DFT results

| Formula | Symmetry | System | lab value | Theory | Remark | Result |
|---|---|---|---|---|---|---|
| zinc mercury telluride (ZnHgTe2) | R3m, #160 | - | - | LDA | without LO-TO splitting | highest optical phonon frequency at Γ 182 cm^-1 |
| Ni-Fe compound NiFe | R-3m, #166 | +1% biaxial strain in the (0001) plane | unstrained Fe0.5Ni0.5 (alloy, Fm-3m): ordered moment = 2.54 μB (single crystal, for Fe, 300 K, disordered, neutron scattering) | r2SCAN | - | density of electronic states g(E) within roughly 0.2 eV on either side of the Fermi level 0.881 states/eV per atom; Fermi velocity averaged over the Fermi surface 3.709 10⁵ m/s; spin polarisation of the electronic states near the Fermi level -70.18 %; largest local spin magnetic moment μ_spin 2.850 Bohr magnetons |
| tungsten molybdenum selenide (WMo3Se8) | Pmm2, #25 | +3.6% shear strain between [100] and [010] | - | GFN1-xTB (tight binding) | - | directional harmonic mean hole mass ⟨1/mh*⟩⁻¹ 0.965 m_0; strain energy Es 0.620 meV per atom; shear stress 0.266 GPa |
| CaCNAs | R3m | - | - | MACE-MPA-0 (machine-learned potential) | - | C11 48.82 GPa; C12 29.29 GPa; C13 36.12 GPa; C33 83.71 GPa; C44 -7.44 GPa |
| Pb2SeTe | R-3m, #166 | +2% biaxial strain in the (0001) plane | unstrained PbSe0.5Te0.5 (alloy, Fm-3m): band gap = 0.3 eV (300 K, optical gap) | revPBE | - | computed direct gap Eg,dir 0.581 eV |
| tapiolite FeTa2O6 | - | spins ferromagnetic | FeTa2O6 (P42/mnm): volume = 11.58 Å³/atom (diffraction) | r2SCAN | - | volume per atom 12 A^3/atom |
| Hf-Cr compound HfCr2 | P63/mmc, #194 | - | - | PBEsol | - | volume per atom 14 A^3/atom |
| MoReS2Se2 | - | two-dimensional crystal, +1.6% biaxial strain in its plane | - | PBEsol | - | electron work function 4.3 eV |
| Ti2SeS | P-6m2, #187 | - | - | PBE | - | density of electronic states g(E) within roughly 0.2 eV on either side of the Fermi level 0.548 states/eV per atom; Fermi velocity averaged over the Fermi surface 2.460 10⁵ m/s |
| barium cobalt phosphide (BaCoP) | P213, #198 | - | - | PBE | - | lattice parameter along the a axis 6.309 Å |
| lonsdaleite (C) | P63/mmc | at 4 GPa | C (diamond, Fd-3m) at ambient pressure: hole mass = 1.1 m_e (300 K) | PBEsol+D3 | - | directional harmonic mean hole mass ⟨1/mh*⟩⁻¹ 0.453 m_0 |
| cadmium mercury zinc telluride (Cd2HgZnTe4) | P3m1, #156 | P3m1 order with 10% unlike pairs | - | r2SCAN | - | mass density 6.176 g/cm3; nearest-neighbor distance averaged over all atoms 2.770 Å; lattice parameter along the a axis 4.549 Å; lattice constant c 30.04 Å |
| BeLa2Sb2Te | P-6m2, #187 | - | - | GW (G0W0 from PBE) | - | computed Eg 1.2 eV |
| CsCl-type YRh | - | -1.5% uniaxial strain along [001] | - | r2SCAN | - | density of electronic states g(E) within roughly 0.2 eV on either side of the Fermi level 0.471 states/eV per atom |
| Pb-Pd compound Pb2Pd | I4/mmm, #139 | - | - | PBE+D3(BJ) | - | density of electronic states g(E) within roughly 0.2 eV on either side of the Fermi level 0.597 states/eV per atom; Fermi velocity averaged over the Fermi surface 7.947 10⁵ m/s; Hill-averaged shear modulus GH 13.58 GPa; isotropic Young's modulus in the Voigt–Reuss–Hill (VRH) scheme 37.96 GPa; C11 89.72 GPa; C12 51.69 GPa |
| Pt2NiCd | C2/m | - | - | LDA | - | lattice parameter along the a axis 9.057 Å; unit-cell parameter b 2.770 Å; lattice constant c 4.715 Å; mass density 16.12 g/cm3; nearest-neighbor distance averaged over all atoms 2.656 Å; conventional unit cell angle β 102.2 ° |
| W3MoS2Se6 | P3m1, #156 | -0.8% biaxial strain in the (0001) plane | - | GFN1-xTB (tight binding) | doubtful | conduction-band effective mass 1.04 m_0 |
| Th-Bi compound ThBi2 | P4/nmm, #129 | at 2 GPa | - | PBEsol | without LO-TO splitting | highest optical phonon frequency at Γ 125 cm^-1 |
| MgSiN2 | R3m, #160 | +3% biaxial strain in the (0001) plane | unstrained MgSiN2 (wurtzite-derived orthorhombic, Pna21): highest zone-centre phonon = 1026 cm⁻¹ (powder, Raman) | LDA | without LO-TO splitting | highest optical phonon frequency at Γ 1029 cm^-1 |
| MgSiO3 | C2/m, #12 | +1.5% biaxial strain in the (100) plane | - | LDA | - | lowest optical phonon frequency at Γ (imaginary shown as negative) 160.3 cm^-1 |
| GaAl2N3 | Cm | - | GaAl2N3 (alloy, P63mc): band gap = 4.87 eV (film, optical transmittance and reflectance) | PBE | - | computed Eg 3.3 eV |
| gallium telluride (GaTe) | - | two-dimensional crystal, +1% biaxial strain in its plane | - | PBE | - | computed direct gap Eg,dir 1.807 eV |
| magnesium tin nitride (MgSnN2) | P3m1, #156 | - | - | vdW-DF-C09 | - | Hill-averaged shear modulus GH 51.33 GPa; isotropic Young's modulus in the Voigt–Reuss–Hill (VRH) scheme 133.6 GPa; C11 196.2 GPa; C12 86.17 GPa; C13 63.88 GPa; C33 190.4 GPa |
| lanthanum iridium silicide (LaIr3Si2) | P6/mmm, #191 | -1% biaxial strain in the (0001) plane | - | PET-MAD-S 1.6 (machine-learned potential) | - | strain energy Es 3.443 meV per atom; direction-averaged in-plane stress σip (positive for tension) -3.315 GPa |